| crystal | symmetry | system | method | remark | result | lab value |
|---|---|---|---|---|---|---|
| calcite-type FeBO3 | R-3c | nickel replacing iron (Ni_Fe), substituted fraction x = 1/8 | PBEsol+U | doubtful: the moment doesn't fit the electron count, so bands are partly filled on this k-mesh | net magnetic moment of the simulation cell (spin only) 2.82 μB; highest spin magnetic moment among all atomic sites 4.259 μB | - |
| orthorhombic MoB | - | neutral molybdenum vacancy (V_Mo), 28-atom simulation cell, Mo-rich chemical potentials | DFT (LDA) | doubtful: it includes the strain energy of another functional's geometry | energy of formation 2.72 eV | - |
| L10 PdZn | - | (101) slab, 8.9 Å thin film | DFT-PBE | - | surface energy σ 1.12 J m-2 | - |
| Ti2CN | P4/mmm | - | PET-MAD-S 1.6 (machine-learned potential) | - | mean atomic volume 9.9 Å3/atom | - |
| Ag5PS4Cl2 | Amm2 | silicon replacing phosphorus (Si_P), substituted fraction x = 1/4 | DFT-PBEsol | - | a-axis length 7.353 Å; unit-cell parameter b 11.04 Å; lattice parameter c 6.075 Å; average distance from the impurity site to the 4 nearest atoms 2.140 Å; change in cell volume per atom 0.115 % | - |
| CdZnP2S6 | C2 | - | PBE+D3(BJ) | - | mean separation ⟨d⟩ between phosphorus and its 4 closest neighbors 2.089 Å | - |
| TiSi | - | (010) film, about 9 Å thick, with C for the outermost Si | DFT-PBE | - | density of states within about 0.2 eV of the Fermi energy 0.463 states/eV per atom | - |
| YSc2AlN4 | C2/m | zirconium replacing scandium (Zr_Sc), +1% biaxial strain in the (100) plane ({0001} of the parent hexagonal lattice), 25% Zr doping | DFT-PBE | - | a-axis length 10.60 Å; unit-cell parameter b 3.231 Å; lattice parameter c 5.647 Å; average distance from the impurity site to the 6 nearest atoms 2.274 Å; change in cell volume per atom 0.202 % | - |
| C15 HfZn2 | - | neutral zinc vacancy (V_Zn), calculated in a cell of 24 atoms | DFT-PBEsol | doubtful | density of states within about 0.4 eV of the Fermi energy 0.938 states/eV per atom | - |
| rock-salt InN | Fm-3m | (001) surface, 9.3 Å film | DFT-PBEsol | doubtful | density of states within about 0.2 eV of the Fermi energy 0.066 states/eV per atom | - |
| Zn2SeS | P-4m2 | - | DFT-PBEsol | - | highest Γ-point phonon frequency of the simulation cell 303.3 cm⁻¹; energy of mixing ΔE_mix (reference states: ZnS and ZnSe, both in space group F-43m) 9.698 meV per atom | - |
| In3PAsSb | Imm2 | (100) slab, 10.9 Å thin film | DFT-PBEsol | - | average distance from each atom to its closest neighbor 2.618 Å; distance between the top and bottom atomic planes of the slab 9.624 Å; separation of the closest pair of atoms 2.520 Å | - |
| Mo2SSe3 | Cm | - | PBE+D3(BJ) | - | a-axis length 12.67 Å; unit-cell parameter b 3.250 Å; lattice parameter c 5.625 Å; mass per unit volume 6.680 g/cm3; average distance from each atom to its closest neighbor 2.462 Å; β angle of the conventional unit cell 98.35 deg | - |
| LiC | Immm | nitrogen replacing carbon (N_C), substituted fraction x = 1/16 | DFT-PBEsol | - | a-axis length 3.526 Å; unit-cell parameter b 4.789 Å; lattice parameter c 5.320 Å; mean shortest interatomic distance from the doping site 1.216 Å; change in cell volume per atom -1.441 % | - |
| MgSi | P-1 | (010) slab, 11.5 Å thin film | BLYP | doubtful: it includes the strain energy of another functional's geometry | surface energy σ 0.42 J m-2 | - |
| Al2CS | R3m | (11-20) slab, 13.8 Å thin film | PBE+D2 | - | calculated bandgap 0.87 eV | - |
| YAlO3 | R-3c | - | SevenNet-0 (machine-learned potential) | - | mean atomic volume 10.4 Å3/atom | YAlO3 (P63/mmc): volume 12.34 Å³/atom (diffraction) |
| MgZnO2 | Pmn2_1 | neutral native zinc interstitial (Zn_i), calculated in a cell of 32 atoms | HSE06@PBE | - | calculated largest eigenvalue gap in the neighborhood of the Fermi level 2.164 eV; calculated highest occupied to lowest unoccupied eigenvalue gap 2.164 eV | Mg0.5Zn0.5O (alloy): band gap 4.5 eV (film) |
| Mg3Zn5O8 | Pm | - | PBEsol+D3(BJ) | - | calculated largest eigenvalue gap in the neighborhood of the Fermi level 1.511 eV; calculated highest occupied to lowest unoccupied eigenvalue gap 1.511 eV | - |
| Ir3Rh | I4/mmm | - | DFT-PBEsol | - | density of states within about 0.2 eV of the Fermi energy 0.995 states/eV per atom; Fermi-surface average of vF 5.637 10⁵ m/s | - |
| CoNi2Al3 | P-3m1 | - | DFT (LDA) | - | mean atomic volume 11.2 Å3/atom | - |
| WCoAl | P3_112 | (0001) slab, 6.4 Å thin film | DFT (LDA) | - | surface energy σ 2.09 J m-2 | - |
| ZrSeTe | P3m1 | 2D sheet, 1 monolayer | DFT (LDA) | - | density of states within about 0.2 eV of the Fermi energy 0.290 states/eV per atom | - |
| MgS | P6_3mc | neutral native magnesium interstitial (Mg_i), 64-atom simulation cell, S-rich chemical potentials | DFT (r2SCAN) | - | energy of formation 7.11 eV | - |